r2SCAN meta-GGA predicts that Tl₂BiSbS₄ (space group Cm, monoclinic) has an E_f of -0.44 eV atom⁻¹. r²SCAN, of the electrons alone, at long wavelengths gives NbP5O15 (space group P1) an optical refractive index of 1.678 and a birefringence of 0.115. a learned potential, Reuss's bound at 300 K, on a structure that the potential relaxed and DFT didn't predicts that Yb₂Tl (space group Pnma, orthorhombic) has a Reuss bulk modulus at 300 K from a machine-learning interatomic potential of 23.3 GPa. r2SCAN meta-GGA gives AgTaO3 (space group R-3c) a density of 9.23 g/cc, a signed distance to the hull of all other phases (positive above) of -1 meV per atom and an E_coh of 6.10 eV atom⁻¹. Measurements on AgTaO3 (perovskite type) find a density of 9.244 g/cm³ (X-ray cell volume). r²SCAN, from the Fermi surface predicts that CaCo₂Si₂ (space group I4/mmm, tetragonal) has a mean free-carrier plasma frequency ωpl of 4.15 eV. r²SCAN+rVV10 gives CdAlBr4 (space group P-3) a V/N of 30.9 Å^3/atom. HSE06 hybrid DFT predicts that Li2TiS3 (space group C2/m) has a calculated band gap of 1.59 eV. r²SCAN+rVV10 predicts that Li₁₀MgSn₆F₃₆ (space group P312, trigonal) has a lowest optical phonon frequency ω_opt(Γ) of 27 cm^-1 and a wavenumber of the highest vibrational mode at the Brillouin zone center with TO–LO splitting of 630 cm^-1. HSE06 hybrid DFT predicts that Li2BeSbH (space group P3m1) has a V/N of 16.2 Å^3/atom. HSE06 hybrid DFT gives LiCN (space group Pnma, orthorhombic) a calculated minimum direct band gap of 7.32 eV. r2SCAN meta-GGA gives glaserite-type K3Na(SeO4)2 (space group P-3m1) a clamped-ion dielectric permittivity ε(∞) of 2.47. r²SCAN+rVV10 gives WOCl₄ (space group I4, tetragonal) an E_f of -1.44 eV atom⁻¹. As measured, it has a formation enthalpy of -671.11 kJ/mol (single crystal, 298.15 K, solution calorimetry). r2SCAN meta-GGA predicts that Li₂TiVN₃ (space group R3m, rhombohedral) has a site magnetic moment (max.) of 1.02 Bohr magnetons, a saturation magnetisation μ_0M_s of 0.00 T, an absolute spin polarisation at the Fermi level of 0.0 % and a magnetic energy difference ΔE = E_other − EFM (lowest-energy other order) of -91 meV per magnetic atom. r2SCAN meta-GGA gives PtAg (space group P63/mmc) a density of 15.68 g/cc, a signed distance to the hull of all other phases (positive above) of 7 meV per atom, an E_coh of 4.35 eV atom⁻¹ and a D(EF) of 0.39 per eV per atom. r2SCAN meta-GGA predicts that Lu3Ru2Ge3 (space group Cmcm) has an rms Fermi velocity of 3.40 10⁵ m/s. r2SCAN meta-GGA gives La₂AlSiH₃ (space group Pm, monoclinic) a V/N of 16.2 Å^3/atom. r2SCAN meta-GGA gives GeHPO₃·H₂O (space group P1, triclinic) a V/N of 11.8 Å^3/atom. r²SCAN+rVV10 predicts that K₂LiGaBi₂ (space group Ibam, orthorhombic) has a V/N of 31.3 Å^3/atom. HSE06 hybrid DFT gives NaI3Br3 (space group Cm) a calculated minimum direct band gap of 1.88 eV. r²SCAN+rVV10 predicts that K₂PdBr₆ (space group R3̄, rhombohedral) has an E_f of -1.11 eV atom⁻¹. HSE06+D3 gives SnGe (space group P6₃mc, hexagonal) an E_f of 0.05 eV atom⁻¹. r²SCAN+rVV10, averaged at 300 K predicts that Zr2N2ICl (space group Pmm2) has a mean hole effective mass mh* of 0.55 m0. r²SCAN+rVV10 gives UB₂O₆ (space group C2/c, monoclinic) an E_f of -2.89 eV atom⁻¹. In experiments on it, the formation enthalpy is -2543 kJ/mol (298.15 K, reaction calorimetry). r2SCAN meta-GGA gives YTcB₂ (space group Pnma, orthorhombic) an E_f of -0.61 eV atom⁻¹.